Simulation summary

DFT (r2SCAN) gives sulvanite-type copper vanadium telluride (P-43m, cubic) a unit-cell parameter a of 5.907 angstrom, a D_calc of 6.059 g/cm^3, an average nearest-neighbor distance ⟨dNN⟩ of 2.559 angstrom and a mean nearest-neighbour (NN) distance of copper for a coordination number of 4 of 2.559 angstrom. In experiments on it, a = 5.859 Å (powder).

MACE-MPA-0 (machine-learned potential) gives NaH2I (Pmmn, orthorhombic) (remark: without LO-TO splitting) a maximum zone-center phonon frequency (no LO-TO splitting) of 4338 cm-1.

SevenNet-l3i5 (machine-learned potential) predicts that ordered Ge0.3Si0.7 (Imm2, orthorhombic) (ε_[010] = +1%, uniaxial) has a ΔE vs. the undeformed cell of 0.748 meV atom⁻¹ and a σ_uniaxial (tensile > 0) of 1.124 GPa.

SCAN predicts that ordered Sc0.2Ga0.8N (I-4m2, tetragonal) has an electron band mass of 0.22 m_0.

DFT (PBEsol) gives Ba3SSe2 (P-3m1) a D_calc of 4.909 g/cm^3, an average nearest-neighbor distance ⟨dNN⟩ of 3.226 angstrom, a unit-cell parameter a of 4.577 angstrom, a cell length c of 11.22 angstrom and a mean Ba-site bond distance (CN = 6) of 3.238 angstrom.

DFT (r2SCAN) gives Ta7Mo (Cmmm) (-2.4% biaxial strain in the (010) plane) a unit-cell parameter a of 6.424 angstrom, a cell parameter along the b axis of 13.52 angstrom, a cell length c of 3.194 angstrom, a D_calc of 16.32 g/cm^3, an average nearest-neighbor distance ⟨dNN⟩ of 2.799 angstrom and a smallest first-neighbour distance of molybdenum of 2.773 angstrom.

vdW-DF2 predicts that Ba2Al (I4/mmm) has a lowest optical phonon frequency at Γ (imaginary shown as negative) of 54.68 cm-1.

BLYP predicts that MgMn2HgTe4 (Pm, monoclinic) (remark: not the ground state) has a calculated E_gap of 0.0 eV.